{"compound": "tetragonal Na3WO4Cl", "space_group": "P4/nmm, #129", "experimental value": "a = 7.518, c = 5.36 Å (293 K, diffraction)", "method": "r²SCANh", "cell length a [Å]": 7.452, "length of lattice vector c [Å]": 5.303}
{"compound": "Ba3MgNb2O9", "space_group": "P-3m1", "method": "BLYP", "electronic part of the relative permittivity (εel)": 4.70}